DFT results

AgGaSSe(0 1 0) in Cc (slab thickness = 4.1 Å) was studied in r²SCAN+rVV10, where its ionization potential equals 6.33 eV.

An I atom occupying a S lattice site (site 1 of 4) in HgMg4ZnS4Se2 in Cm (substituted fraction x = 1/8) was studied in DFT (LDA), where its calculated widest gap near the Fermi level equals 1.139 eV and its calculated gap between filled and empty levels equals 0.000 eV.

Ti substituting for Sb in tetradymite-type Sb2SeTe2 in R-3m (12.5% Ti) was studied in PBE+D3(BJ), where its lattice constant a equals 4.181 Å, its lattice constant c equals 28.97 Å, its mean distance from the doped site to its 6 nearest neighbours equals 2.743 Å and its change in volume per atom equals -1.655 %.

Within DFT-PBEsol, the (001) surface of AgP2 in P21/c (3.6 Å film) is found to have a work function of 5.15 eV.

RhPt in R-3m was studied in DFT-PBE, where its density of states within about 0.2 eV of the Fermi level equals 1.680 states/eV per atom and its mean Fermi velocity equals 4.351 10⁵ m/s.

Sb substituting for Ti (site 2 of 2) in HfZrTi2O8 in Pm (1 in 4) was studied in PBE+U, where its net spin moment of the cell equals 1 μB and its largest spin moment on one atom equals 0.321 μB.

The (11-20) surface of PdTeSe in P3m1 (5.8 Å film) was studied in DFT-PBE, where its density of states within about 0.2 eV of the Fermi level equals 0.282 states/eV per atom.

Within HSE06@PBE, MoO3-II in P21/m is found to have a calculated smallest direct gap of 4.285 eV. In the lab, MoO3 (orthorhombic alpha-MoO3, Pnma) shows a smallest direct gap of 3.2 eV (nanostructure, diffuse reflectance spectroscopy).

Within DFT (r2SCAN), t-ZrO2(1 0 0) (slab thickness = 9.0 Å) is found to have a surface energy of 1.63 J/m2. Experimentally, ZrO2 (tetragonal, P42/nmc) has a mean surface energy of 0.9 J/m² (nanostructure, surface enthalpy, nanocrystalline samples, area from XRD crystallite size, oxide melt solution calorimetry).

A Zn atom occupying an Ag lattice site in AgGaTe2 in I-42d (substituted fraction x = 1/8) was studied in PBE+D3, where its substitution energy equals 0.14 eV.

Within r²SCAN+rVV10, a neutral vacant Se site in TiZrS2Se2 in P-3m1 (24-atom supercell) is found to have a mean outward shift of the defect site's first shell of neighbours of 0.013 Å and a largest shift of a host atom of 0.021 Å.

Within DFT-PBEsol, CdI2-type RhTe2(10-10) (slab thickness = 16.9 Å) is found to have a mean distance to the nearest neighbour of 2.595 Å, a distance between the film's outermost nuclei of 15.23 Å and a shortest distance between two atoms of 2.555 Å.

A neutral Sb vacancy (5-fold site) in Sb2S3 in C2/m (30-atom cell) was studied in PBE+D3(BJ) (remark: doubtful), where its net spin moment of the cell equals 0.335 μB and its largest spin moment on one atom equals 0.027 μB.

ordered In0.75Al0.25N(11-20) in P3m1 (slab thickness = 5.1 Å) was studied in DFT-PBE (remark: doubtful: it includes the strain energy of another functional's geometry), where its surface energy equals 1.32 J/m2.

ordered W0.25Mo0.75(0001) in R-3m (slab thickness = 5.5 Å) was studied in EAM (force field), where its surface energy equals 2.91 J/m2.

GaAl2PAs2 in P3m1 was studied in HSE06@PBE, where its calculated smallest direct gap equals 2.178 eV.

Within DFT (r2SCAN), a neutral vacant vanadium site in MgV2O6 in C2/m (27-atom supercell) is found to have a calculated widest gap near the Fermi level of 2.059 eV and a calculated gap between filled and empty levels of 0.090 eV.

corundum-type In2O3(0001) in R-3c (slab thickness = 7.4 Å) was studied in CHGNet 0.3.0+D3(BJ) (machine-learned potential), where its surface energy equals 1.05 J/m2.

The (10-10) surface of GeTe in P63/mmc (14.7 Å film) was studied in PW91 (remark: doubtful), where its density of states within about 0.2 eV of the Fermi level equals 0.170 states/eV per atom.

Within PBE+D3(BJ), an ultrathin sheet of In2Ga2Se3Te in Pm (1 layer thick) (remark: doubtful) is found to have an ionization potential of 5.29 eV.

Within DFT-PBEsol, SnPb3S4 in Pm-3m is found to have a highest zone-centre vibration of the computed cell of 132.0 cm⁻¹.

Within DFT (LDA), an ultrathin sheet of HfZrSe2Te2 in Pm (1 layer thick) (remark: doubtful: it includes the strain energy of another functional's geometry) is found to have a formation energy of -1.03 eV/atom.

Within HSE06@PBE, InGaP2 in P3m1 is found to have a calculated band gap of 1.62 eV. As measured, Ga0.5In0.5P (alloy, F-43m) has a band gap of 1.98 eV.

Within DFT-PBEsol, NiAl2O4 in Fd-3m is found to have a magnetic moment of 0.29 μB/atom.

Within DFT-PBE, neutral antisite Ge on the Sn sublattice in ordered Sn0.125Si0.375Ge0.5 in P-4m2 (32-atom supercell) is found to have a mean outward shift of the defect site's first shell of neighbours of -0.124 Å and a largest shift of a host atom of 0.125 Å.

AlIn3Sb2Bi2 in Fmm2 was studied in PBE+D3(BJ), where its volume equals 27.6 Å³/atom.

An ultrathin sheet of Sn2AsBr in Pmn21 (thickness of 2 layers) was studied in rev-vdW-DF2, where its calculated band gap equals 0.41 eV.

Within MS2, Ru2Pt5Ge2Si2 in P3m1 is found to have a density of states within about 0.4 eV of the Fermi level of 0.462 states/eV per atom.

TiVP4O14 in P1 was studied in DFT-PBE, where its calculated widest gap near the Fermi level equals 1.539 eV and its calculated gap between filled and empty levels equals 0.171 eV.

A Cr atom occupying a Pt lattice site (site 2 of 3) in Pt3SSe5 in P3m1 (substituted fraction x = 1/12) was studied in rev-vdW-DF2, where its substitution energy equals -0.36 eV.

Within DFT (r2SCAN), Nb2CoCuSn2(11-20) in P3m1 (slab thickness = 6.5 Å) is found to have a work function of 4.49 eV.

An As atom occupying a Ge lattice site (next to 2 Si and 2 Sn) in SnSi3CGe3 in Pm (dopant: As, 8.33%) was studied in DFT-PBEsol, where its density of states within about 0.4 eV of the Fermi level equals 0.188 states/eV per atom.